Simulation summary

At the DFT-PBEsol level, Pb2ZrTiO6 (Pmm2) (-0.75% biaxial strain in the (001) plane) shows a cell length a of 3.982 angstrom, a lattice parameter b of 7.881 angstrom, a unit cell dimension c of 4.319 angstrom, a density ρ of 7.958 g/cc, an average nearest-neighbor distance of 2.032 angstrom and a minimum distance from Zr to its nearest neighbors of 1.964 angstrom.

Experiment gives unstrained SnSe (Pnma) a hole mass of 0.35 m_e (photoemission). According to rev-vdW-DF2, alpha-SnSe (strained +2.25% in shear between [010] and [001]) has a harmonic average of the effective mass of holes over crystal directions of 0.266 m0, a strain energy Es of 1.608 meV atom⁻¹ and a shear stress of 0.840 GPa.

According to HSEsol, Li2MgY3S6 (No. 12) (strained +1.5% in shear between [001] and [010]) has a calculated energy gap of 0.00 eV.

According to vdW-DF2, C3Ge12Si (No. 160) has an electronic density of states near the Fermi level (within about 0.4 eV) of 0.085 states/eV per atom.

As measured, Cu2GeTe3 (phase not stated) has a formation enthalpy of -92 kJ/mol (298 K, EMF). At the MS1 level, Cu2GeTe3 (No. 8) (Cm ordered phase) (remark: doubtful: it includes the strain energy of another functional's geometry) shows a formation energy per atom of -0.05 eV atom⁻¹.

At the PET-OMat-S (machine-learned potential) level, NiCdF6 (No. 148) shows a VRH shear modulus G of 15.52 GPa, an aggregate Young's modulus Y (VRH) of 39.22 GPa, an elastic stiffness coefficient c11 of 40.40 GPa, an elastic stiffness coefficient c12 of 9.55 GPa, an elastic stiffness coefficient c13 of 26.84 GPa and an elastic stiffness coefficient c33 of 65.87 GPa.

According to DFT-r2SCAN, MgHg2ZnTe4 (No. 25) (ε_[001] = -2%, uniaxial) has a conduction-band effective mass of 0.07 m0.

At the MS-PBEl level, Hf4AlC3 (No. 194) (+1% (11-20) biaxial strain) shows a calculated energy gap of 0.00 eV.

At the r2SCAN+rVV10 level, SbSe2 (No. 194) (remark: doubtful: it includes the strain energy of another functional's geometry) shows a formation energy per atom of 0.02 eV atom⁻¹.

According to DFT-PBEsol, NaFeO6I (No. 149) (at a pressure of 5 GPa) has a mean atomic volume of 11.5 A^3/atom.

At the PET-OMAD-S (machine-learned potential) level, NbGeO4 (Cmmm) (-2% biaxial strain in the (001) plane) shows a mean atomic volume of 10.3 A^3/atom.

At the PET-OMat-S (machine-learned potential) level, BaPtTeS6 (No. 149) shows a mean atomic volume of 27.2 A^3/atom.

At the optB86b-vdW level, HfMnCoPt (No. 47) shows an electronic density of states near the Fermi level (within about 0.2 eV) of 0.648 states/eV per atom, a Fermi velocity averaged over the Fermi surface of 3.589 10⁵ m/s, a spin polarization near the Fermi level of -63.65 % and a largest local magnetic moment (spin contribution) of 3.042 μ_B.

According to DFT-PBEsol, W4NiGaS8 (No. 216) has a mean atomic volume of 16.9 A^3/atom.

At the DFT-r2SCAN level, La4CuO7 (C2/m) (at 5 GPa) shows a distance from La to its farthest first-shell neighbor of 2.805 angstrom and a change in cell volume of -3.620 %.

At the BEEF-vdW level, Sc4IrPt2Zn (R-3m) shows an electronic density of states near the Fermi level (within about 0.2 eV) of 0.622 states/eV per atom.